Simulation summary

| compound | symmetry | case | method | remark | result | experimental value |
|---|---|---|---|---|---|---|
| CuAu-ordered Ga2SbAs | P-4m2 | +2.25% biaxial strain in the (100) plane, other dimensions held | PET-OMAD-S+D3(BJ) (machine-learned potential) | - | energy relative to the unstrained cell 10.78 meV/atom; mean in-plane stress, positive in tension 2.929 GPa | - |
| hexagonal La₂O₃ | #164 | +1% strain applied along the [0001] axis | PET-OMat-S+D3(BJ) (machine-learned potential) | - | volume 16.3 Å³ per atom | unstrained La2O3 (Ia-3): volume 18.62 Å³/atom (diffraction) |
| WVS₄ | #187 | +1% strain applied along the [11̄00] axis | PBE+D3(BJ) | - | volume 17.0 Å³ per atom | - |
| GdNi₅As₃ | #63 | - | PBE+U | - | volume 14.7 Å³ per atom | - |
| Ni₂SiO₄ | #227 | in the ferromagnetic phase | PBEsol+U | - | largest spin moment on one atom 1.699 μB | Ni2SiO4 (Pnma): ordered moment 2.08 μB (for Ni, 2 K, neutron powder diffraction) |
| Sr2TiSnO6 | Fm-3m | +2% biaxial strain in the (001) plane, other dimensions held | PBEsol | doubtful | mean electron effective mass 2.97 electron masses | - |
| PbBiSbSe4 | R3m | - | r2SCAN+rVV10 | - | volume 28.4 Å³ per atom | - |
| MgZnSe2 | P3m1 | - | LDA | - | formation energy -0.90 eV per atom | - |
| ordered Hf₀.₂₅Zr₀.₇₅S₂ | #215 | - | r2SCAN+rVV10 | - | calculated smallest direct gap 1.257 eV | - |
| zinc-blende CdSe | F-43m | on the lattice of HgSe | PBE0 | - | calculated smallest direct gap 2.067 eV | unstrained CdSe (zincblende, F-43m): band gap 1.67 eV |
| Pt₃In₃Sn₂ | #6 | - | PBEsol | - | density of states within about 0.2 eV of the Fermi level 0.332 states/eV per atom | - |
| SnWO5 | I4mm | at 1.5 GPa | B3LYP | - | calculated smallest direct gap 4.114 eV | - |
| CaMoO3 | Cmcm | - | PW91 | doubtful: it includes the strain energy of another functional's geometry | formation energy -2.34 eV per atom | CaMoO3 (Pnma): formation enthalpy -296 kcal/mol (298 K) |
| spinel CdIn2O4 | Fd-3m | +2.4% biaxial strain in the (001) plane | PBE | doubtful | hole mass (harmonic mean over directions) 1.885 m_e; energy relative to the unstrained cell 6.459 meV/atom | - |
| BaFe₂P₂I₂ | #71 | in the ferromagnetic phase | PBE | - | net magnetic moment 0.34 μB per atom | - |
| PbZnSSe | #156 | - | vdW-DF2 | - | volume 32.0 Å³ per atom | - |
| Ga₂B₂N₃P | #8 | - | RPBE | - | calculated smallest direct gap 1.184 eV | - |
| CuGaSSe | #9 | biaxial ε∥ = -0.75%, (001) plane | PBE | - | lattice constant a 7.748 Å; lattice constant b 7.751 Å; lattice constant c 6.717 Å; density 4.901 g/cm³; mean distance to the nearest neighbour 2.338 Å; shortest distance from S to its first shell of neighbours 2.287 Å | - |
| ordered SrTi₀.₅Zr₀.₅O₃ | #123 | pressurized to 4.5 GPa | PBEsol | doubtful | hole mass (harmonic mean over directions) 1.230 m_e | - |
| Rb₂AgFe₃F₁₂ | #12 | - | PBE+U | - | formation energy -2.63 eV per atom | - |
| wurtzite GaN | #186 | biaxial ε∥ = +1.5%, (112̄0) plane | SCAN | - | volume 11.6 Å³ per atom | unstrained GaN (P63mc): volume 11.52 Å³/atom (diffraction) |
| Co₃In₂ | #164 | - | SevenNet-0 (machine-learned potential) | not the ground state | lowest optical phonon at the zone centre (negative if imaginary) 85.11 cm⁻¹ | - |
| rock-salt GeSe | - | - | r²SCAN | - | lattice constant a 5.616 Å; density 5.686 g/cm³; mean distance to the nearest neighbour 2.808 Å | a = 5.73 Å (high-temperature cubic B1); GeSe (orthorhombic, Pnma): density 5.6 g/cm³ (298 K) |
| Ru₃Pd₂Ge₂Si₃ | #65 | - | PBEsol | - | lattice constant a 4.224 Å; lattice constant b 21.31 Å; lattice constant c 2.972 Å; density 9.254 g/cm³; mean distance to the nearest neighbour 2.565 Å | - |
| GaAlAs2 | P3m1 | -1.5% biaxial strain in the (0001) plane | PBEsol | - | calculated smallest direct gap 0.924 eV | - |
| BaCd₂S₃ | #65 | - | optB88-vdW | - | formation energy -1.05 eV per atom | - |
| LiReO₄ | #227 | - | RPBE | doubtful: it includes the strain energy of another functional's geometry | formation energy -1.69 eV per atom | LiReO4 (phase not stated): formation enthalpy -253.4 kcal/mol (298 K) |
| ordered HfSn₀.₅Si₀.₅O₄ | #119 | - | MACE-MPA-0+D3(BJ) (machine-learned potential) | - | lowest optical phonon at the zone centre (negative if imaginary) 58.01 cm⁻¹ | - |
| CuAu-ordered InGaSb2 | P-4m2 | - | PBE | - | formation energy -0.13 eV per atom | - |
| LiAgB₂Si₂ | #164 | - | PET-OMat-S (machine-learned potential) | - | lowest optical phonon at the zone centre (negative if imaginary) -66.87 cm⁻¹ | - |
| ordered Cd₀.₅Hg₀.₅Se | #156 | - | Stillinger-Weber (force field) | without LO-TO splitting | highest zone-center phonon frequency 249 cm⁻¹ | - |
| W₂MoN₃ | #38 | - | r²SCAN | - | density of states within about 0.2 eV of the Fermi level 0.517 states/eV per atom | - |